Computed values

Task: estimate the r2SCAN+D3(BJ) result for a nanosheet of HfSe3 (space group P21/m, #11) (layer count 2).
Answer: calculated bandgap energy 0.58 eV
Experiment gives bulk HfSe3 (P21/m) a band gap of 1.02 eV.

Q: What does HSE06 give for Ru2BiPb3 (space group C2/m, #12) (remark: doubtful: the cell and its end members may not have kept one structure)?
A: The energy of mixing ΔE_mix (reference states: RuBi2 and RuPb2, both in space group Pnnm) is 66.32 meV per atom.

Q: What does r2SCAN+D3(BJ)+SOC give for Bi substituting for W (site 5 of 6) in Ta3W12Mo (space group C2/m) (1 in 36)?
A: The electronic density of states near the Fermi level (within about 0.4 eV) is 0.363 states/eV per atom.

Task: estimate the PBEsol result for the (110) face of Rh4Cu (space group I4/m, #87) (12.6 Å thick layer).
Answer: surface energy per unit area 2.89 J/m²

Task: estimate the r2SCAN result for the In(Cd) defect in CdSnZn2Te4 (space group I-4, #82) (1/4 substitution).
Answer: lattice parameter along the a axis 6.656 Å, cell length c 12.40 Å, average bond length at the dopant site (4 nearest neighbors) 2.987 Å and lattice volume change on a per-atom basis 0.878 %

Q: What does WC give for VCo3 (space group Pm-3m)?
A: The electronic density of states near the Fermi level (within about 0.4 eV) is 1.017 states/eV per atom.

Q: What does MACE-MPA-0 (machine-learned potential) give for Se substituting for O (next to 3 Nb) in R-Nb2O5 (space group C2/m) (1 in 30)?
A: The substitution energy E_sub is 4.89 eV.

Task: estimate the r2SCAN+D3(BJ)-ATM result for Zr3Te (space group P4/mmm, #123).
Answer: electronic density of states near the Fermi level (within about 0.2 eV) 0.730 states/eV per atom and mean Fermi speed 3.856 10⁵ m/s

Task: estimate the HSE06 result for the (11-20) face of MnNiSn (space group P63/mmc, #194) (6.5 Å thick layer).
Answer: work function Φ 4.50 eV

Q: What does PET-MAD-S 1.6 (machine-learned potential) give for the V(Y)^× defect in YAg5 (space group F-43m, #216) (24-atom supercell, Ag-rich conditions)?
A: The E_form is 1.79 eV.

Q: What does PBEsol give for TiPdGe (space group P-62m, #189) (remark: doubtful: the average over energy may be far from the value at the Fermi level itself, and can even change the other way)?
A: The electronic density of states near the Fermi level (within about 0.4 eV) is 0.640 states/eV per atom.

Q: What does r2SCAN give for a neutral In vacancy (3-fold site) in BaPtIn5 (space group P4/mmm) (28-atom cell, from the pure elements)?
A: The E_form is 0.86 eV.